Calculated properties

[r²SCAN] TiTa2C2 (Immm, #71): E_form = -0.77 eV per atom
[B3LYP] CdZn3S4 (Amm2), +1.6% biaxial strain in the (001) plane, other dimensions held: computed smallest valence-to-conduction band gap at the same k-point = 3.002 eV [experiment: Cd0.25Zn0.75S (alloy, P63mc): band gap = 3.2 eV (film, optical absorption)]
[r²SCAN] wurtz-stannite Cu2ZnSiS4, +0.75% uniaxial strain along [001]: softest optical mode frequency at q = 0 (negative if unstable) = 66.48 1/cm, mean electronic dielectric constant ε∞ = 6.699, long-wavelength refractive index n∞ averaged over polarisation directions = 2.588
[LDA] AlSiTe3 (P-31m): volume per atom = 28.0 Å3/atom
[r²SCAN] CoPt3Si8 (Pm-3m, #221): volume per atom = 15.0 Å3/atom
[PBEsol] InGa3N3As (Cm, #8), +3% biaxial strain in the (010) plane: softest optical mode frequency at q = 0 (negative if unstable) = 73.84 1/cm
[OFR2] PbGe9 (Cm, #8) (remark: doubtful: it includes the strain energy of another functional's geometry): E_form = 0.07 eV per atom
[HSE06] CsAuO2 (C2/m, #12) (remark: doubtful: two programs disagree under PBEsol): extinction coefficient κ (λ = 193 nm) = 0.565
[PBEsol] Ba2SrAg (P4mm) (remark: without LO-TO splitting): highest-frequency Γ mode without LO–TO splitting = 103 1/cm
[LDA] Ir2NiAg2 (R-3m, #166): magnetic moment per atom = 0.03 μB/atom
[evGW0@PBEsol] ordered HgSe0.5S0.5 (P1, #1): computed energy gap = 1.87 eV
[r²SCAN] Ca2Sn2GeP (P4mm): computed energy gap = 0.00 eV